Simulation summary

RuCuAl4 [I422], (100) surface, 12.0 Å film; DFT (PBE); specific surface energy 1.58 J/m^2
MgPb3O4 [P4mm], neutral Pb vacancy (site 1 of 3), 32-atom cell; rev-vdW-DF2; mean radial shift ⟨Δr⟩ of the defect's first neighbours (negative if inward) 0.190 Å; maximum host-atom displacement 0.193 Å
hcp cobalt metal [P6<sub>3</sub>/mmc]; DFT (PBE); DOS near E<sub>F</sub> (about ±0.2 eV) 0.894 states/eV per atom; spin polarization near E<sub>F</sub> -66.06 %; maximum atom-resolved spin moment 1.700 μ_B [experiment: ordered moment = 1.71 μB (powder, for Co)]
Se<sub>4</sub>SnTa [P2/m], two-dimensional structure, 1 layer; rev-vdW-DF2; average distance from each atom to its closest neighbor 2.627 Å; thickness between the outermost atoms 3.140 Å; unit-cell parameter a 3.667 Å; lattice constant b 6.791 Å
Ag<sub>2</sub>AuIn [F222]; r2SCAN meta-GGA; DOS near E<sub>F</sub> (about ±0.4 eV) 0.275 states/eV per atom
Bi<sub>2</sub>MnTe<sub>4</sub> [R-3m], two-dimensional structure, 2 layers; PBE+D3(BJ); cleavage energy 0.45 J/m^2
In2GeSiO7 [Cm]; DFT-LDA; calculated bandgap 2.42 eV
Ge<sub>2</sub>O<sub>8</sub>SnZr [P-1]; vdW-DF-cx; E<sub>form</sub> -2.19 eV atom⁻¹
MgZnSnSiO6 [R3]; MS2 (remark: doubtful: it includes the strain energy of another functional's geometry); E<sub>form</sub> -2.12 eV atom⁻¹
(11-20)-oriented PbSSeSn surface [R3m], 6.3 Å film; r2SCAN meta-GGA (remark: doubtful: it includes the strain energy of another functional's geometry); specific surface energy 0.42 J/m^2
AgBr<sub>2</sub>Cu [R3m]; PET-OMat-S (machine-learned potential); G<sub>Hill</sub> 6.88 GPa; VRH Young's modulus 19.32 GPa; elastic stiffness coefficient c<sub>11</sub> 41.70 GPa; elastic stiffness coefficient c<sub>12</sub> 25.62 GPa; elastic stiffness coefficient c<sub>13</sub> 28.91 GPa; elastic stiffness coefficient c<sub>33</sub> 60.54 GPa
arsenic(III) selenide, two-dimensional structure; WC; IP 5.51 eV
(001)-oriented GeO<sub>4</sub>Si surface [P2<sub>1</sub>/c], 9.4 Å film; DFT (PBEsol); calculated bandgap 2.56 eV
Si<sub>4</sub>VW [C2/m]; DFT (PBE); E<sub>form</sub> -0.38 eV atom⁻¹
AsMo<sub>2</sub>P [Pmc2<sub>1</sub>]; PET-MAD-S 1.6 (machine-learned potential); volume 15.5 Å3/atom
AlN<sub>3</sub>Sc<sub>2</sub> [Immm]; DFT (PBEsol); calculated minimum vertical band gap 1.537 eV
(010)-oriented Ru<sub>2</sub>S<sub>2</sub>SeSn surface [Pc], 12.0 Å film; PET-MAD-S 1.6 (machine-learned potential); specific surface energy 1.03 J/m^2
orthorhombic LaScO3 [Pnma], (100) surface, 11.5 Å film; DFT (PBEsol); E<sub>vac</sub> − E<sub>CBM</sub> 2.04 eV
InLi<sub>2</sub>Mg [I4/mmm]; DFT (PBEsol); DOS near E<sub>F</sub> (about ±0.4 eV) 0.304 states/eV per atom
K2PtC2 [P-3m1]; r2SCAN meta-GGA; unit-cell parameter a 5.137 Å; c lattice constant 5.198 Å; mass density 4.156 g/cm3; average distance from each atom to its closest neighbor 2.105 Å; minimum atomic pair distance r<sub>min</sub> 1.269 Å [experiment: a = 5.094, c = 5.227 Å (4 K, neutron powder diffraction)]
Ruddlesden-Popper Ba2SnO4 [I4/mmm]; revPBE (remark: doubtful: it includes the strain energy of another functional's geometry); E<sub>form</sub> -2.15 eV atom⁻¹
α-tin(II) selenide, two-dimensional structure, 4 layers; r²SCAN+rVV10; IP 4.58 eV [experiment: SnSe (orthorhombic (GeS-type, Pnma)): ionisation energy = 4.92 eV ((100) face, XPS secondary cut-off)]
(110)-oriented Sb<sub>4</sub>Se<sub>3</sub>Te<sub>3</sub> surface [P-1], 14.0 Å film; DFT (PBE); calculated minimum vertical band gap 0.401 eV
HfTiO4 [C2/m], neutral O vacancy (site 2 of 4), 36-atom cell, from the pure elements; DFT-LDA (remark: doubtful: it includes the strain energy of another functional's geometry); formation enthalpy 6.35 eV